{"compound": "ZnAg₂GeTe₄", "space_group": "I-4", "method": "QSGW with the vertex", "Eg (QSGW with vertex corrections) [eV]": 1.08, "minimum vertical gap Eg,dir at the vertex-corrected QSGW level [eV]": 1.08}
{"compound": "tin(II) oxide", "space_group": "Pmn2₁", "method": "QSGW with the vertex", "Eg (QSGW with vertex corrections) [eV]": 2.82, "minimum vertical gap Eg,dir at the vertex-corrected QSGW level [eV]": 3.43, "measured": "SnO (P4/nmm): band gap 0.7 eV, smallest direct gap 2.27 eV"}
{"compound": "TaZrN₃", "space_group": "Pnma", "method": "QSGW with the vertex", "Eg (QSGW with vertex corrections) [eV]": 0.71, "minimum vertical gap Eg,dir at the vertex-corrected QSGW level [eV]": 0.71}